First-principles data

LMBJ gives Mg<sub>2</sub>ZnO<sub>3</sub> (Immm) (strained +2.4% in shear between [010] and [100]) a theoretical lowest direct bandgap of 5.634 eV.
PBEsol predicts that Cd4Al3GaAs4O4 (P1) (on the lattice of Mg4Al3GaAs4O4) has a theoretical lowest direct bandgap of 0.521 eV.
HSE06 predicts that ScInN<sub>2</sub> (Pmmn) (uniaxial ε_[001] = -3%, ε<sub>⊥</sub> = 0) has a theoretical lowest direct bandgap of 3.474 eV.
r2SCAN gives LaTaO4 (I41/a) (at 1.5 GPa) a theoretical lowest direct bandgap of 5.351 eV.
LDA gives tetragonal zircon BiVO<sub>4</sub> (I4<sub>1</sub>/amd) (uniaxial strain ε = +0.8% along [100]) a theoretical lowest direct bandgap of 2.635 eV.
WC predicts that InNbO<sub>4</sub> (Cmcm) has a theoretical lowest direct bandgap of 3.554 eV.
HSE06 gives In<sub>2</sub>Al<sub>2</sub>As<sub>3</sub>Sb (Cm) a theoretical lowest direct bandgap of 1.079 eV.
LDA predicts that Ca2TeCl2 (P-3m1) has a theoretical lowest direct bandgap of 2.957 eV.
GW (G0W0@r2SCAN) gives RbNaBr<sub>2</sub> (R-3m) a theoretical lowest direct bandgap of 6.874 eV.
MGGAC gives YIn<sub>2</sub>ScN<sub>4</sub> (Pm) (cell parameters taken from YIn<sub>2</sub>GaN<sub>4</sub>) a theoretical lowest direct bandgap of 1.861 eV.
HSE06 predicts that In3AlAs4 (R3m) (+2.4% uniaxial strain along [11-20]) has a theoretical lowest direct bandgap of 0.673 eV, a strain-induced change in total energy of 4.088 meV per atom and a uniaxial tensile stress (negative in compression) of 2.005 GPa.
B1WC gives BeZnSe2 (Pna21) a theoretical lowest direct bandgap of 3.547 eV.
HSE06 gives Be<sub>4</sub>SO<sub>7</sub> (F-43m) a theoretical lowest direct bandgap of 2.669 eV.
HSE06 gives Hf<sub>2</sub>SnSiO<sub>8</sub> (Cmm2) a theoretical lowest direct bandgap of 4.814 eV.
WC gives Ti<sub>2</sub>Ge<sub>3</sub>C<sub>5</sub> (P3m1) a theoretical lowest direct bandgap of 1.471 eV.
mBEEF predicts that MgGeO<sub>3</sub> (Cmcm) (cell parameters taken from MgSiO<sub>3</sub>) has a theoretical lowest direct bandgap of 4.918 eV. Experimentally, unstrained MgGeO3 (Pbca) has an optical gap of 5.68 eV (polycrystal, 295 K, diffuse reflectance).
RS-DDH gives RbNaZnSe<sub>2</sub> (I-4m2) a theoretical lowest direct bandgap of 2.617 eV.
TM predicts that Sc<sub>3</sub>Y<sub>2</sub>GaN<sub>6</sub> (P3m1) has a theoretical lowest direct bandgap of 1.369 eV.
HSE06 gives cristobalite-type AlPO4 (I-4) (-3% biaxial strain in the (001) plane) a theoretical lowest direct bandgap of 7.694 eV, a strain-induced change in total energy of 4.051 meV per atom and a mean in-plane stress (negative in compression) of -1.115 GPa.
rev-vdW-DF2+U predicts that Mg2Pb3S4Se (R3m) has a theoretical lowest direct bandgap of 1.267 eV.
r2SCAN predicts that Cd2Zn5Se7 (R3m) (on the lattice of Cd2Zn5S7) has a theoretical lowest direct bandgap of 1.697 eV.
MN15 predicts that Ba5Se4Te (Immm) has a theoretical lowest direct bandgap of 3.595 eV.
r2SCAN gives CuAgZnSiSe<sub>4</sub> (I-4) a theoretical lowest direct bandgap of 0.716 eV.
PBEsol gives Cd<sub>6</sub>ZnS<sub>7</sub> (R3m) a theoretical lowest direct bandgap of 1.055 eV.